First-principles data

α-germanium(II) telluride (space group R3m, no. 160), under an applied pressure of 2 GPa / PBE0 / computed bandgap 1.24 eV [measured: GeTe (R3m) at ambient pressure: optical gap = 0.8 eV (crystalline, approximate absorption edge, probably Burstein-shifted above the true gap)]
BaSrSn₂N₄ (space group I4̄, no. 82) / PBEsol / computed bandgap 1.24 eV
F (elemental fluorine) (space group R3̄m, no. 166), under an applied pressure of 6 GPa / LDA / computed bandgap 1.74 eV
MnP-type PdSi (space group Pnma), -3% biaxial strain in the (001) plane / HSE06 / computed bandgap 0.00 eV [measured: unstrained PdSi (B31, Pnma): band gap = 0 eV (a metal, no gap)]
GeSiO₄ (space group Cmmm, no. 65) / HSEsol / computed bandgap 5.18 eV
Ag₂Ga₂STe₃ (space group C2, no. 5), under an applied pressure of 3 GPa / HISS+SOC / computed bandgap 1.87 eV
CdIn₂SiO₆ (space group R3, no. 146), biaxial ε∥ = +2.25%, (0001) plane / B3LYP / computed bandgap 3.13 eV
Sn₂S₃Te (space group P3m1, no. 156) / HSE06 / computed bandgap 0.00 eV
GaSc₄N₅ (space group Imm2, no. 44) / r²SCAN / computed bandgap 2.89 eV
hexagonal diamond Si (space group P63/mmc), +2% biaxial strain in the (11-20) plane, other dimensions held / CAM-B3LYP / computed bandgap 3.70 eV [measured: unstrained Si (4-layer polytype, P63/mmc): band gap = 1.2 eV (optical transmission)]
KSc₂NbO₆ (space group R3, no. 146) / LDA / computed bandgap 3.41 eV
RbY2InS4 (space group P-6m2), +2% biaxial strain in the (11-20) plane / HSE06 / computed bandgap 2.40 eV
Zn₃S₂Se (space group R3m, no. 160), biaxial ε∥ = +1.5%, (0001) plane / LDA / computed bandgap 1.72 eV
ZnCdGa₄O₈ (space group C2/m, no. 12) / B3LYP / computed bandgap 3.05 eV
SrAu₂Cd (space group R3̄m, no. 166), using the SrAu₂In cell parameters / HSE06 / computed bandgap 0.00 eV
Ti3InN2 (space group P63/mmc) / LDA / computed bandgap 0.00 eV